Simulation summary

monoclinic Pb4 Se5 Sn1 in C2/m, #12 by PBEsol (remark: without LO-TO splitting) → highest Γ-point phonon frequency 137 cm^-1; vs experimental value: Pb0.8Sn0.2Se (alloy, Fm-3m): highest zone-centre phonon 49 cm⁻¹ (film, 300 K, infrared reflectance)
orthorhombic silicon disulfide, -3% uniaxial strain along [100] by rVV10 → calculated minimum direct band gap 2.828 eV
tetragonal Hf1 In1 Ti1 Zn1 in P4mm, #99 by r2SCAN → N(E) within ~0.2 eV of E$_{F}$ 0.945 states/eV per atom, Fermi-surface average of v$_{F}$ 2.647 10⁵ m/s
Ta2HfAl9 in Fmmm by HSE06 → calculated band gap 0.00 eV
monoclinic Al2 Ni1 Pt1 in Cm, #8 by r2SCAN → N(E) within ~0.2 eV of E$_{F}$ 0.210 states/eV per atom, Fermi-surface average of v$_{F}$ 6.916 10⁵ m/s, Drude plasma energy ħω_p averaged over directions 4.782 eV, mean ρ$_{0}$ × λ over crystal directions 17.20 10⁻¹⁶ Ω m²
trigonal ordered TaW$_{0.5}$Mo$_{0.5}$C$_{2}$ in P3m1, #156, on the lattice of Ta2WMoN4 by WC → calculated band gap 0.00 eV
monoclinic Ag4 Au1 Sn1 in Pm, #6 by HSE06 → volume 18.7 Å^3/atom
K2VMnF6 in Fm-3m by LAK → heat of formation -3.23 eV/atom
rhombohedral Mo1 Ta2 W4 in R$\bar{3}$m, #166, +1.6% uniaxial strain along [0001] by WC → N(E) within ~0.2 eV of E$_{F}$ 0.381 states/eV per atom
tetragonal Ga2 Ni3 W1 in P4/mmm, #123 by PET-OMat-S (machine-learned potential) → lowest zone-centre optic mode frequency (negative when imaginary) 85.95 cm^-1
tetragonal S1 Se1 Sn1 in I4$_{1}$md, #109 by r2SCAN (remark: without LO-TO splitting) → highest Γ-point phonon frequency 304 cm^-1
tetragonal ordered ZnZr$_{0.5}$Ti$_{0.5}$ in P4mm, #99 by PET-OMAD-S (machine-learned potential) → heat of formation -0.16 eV/atom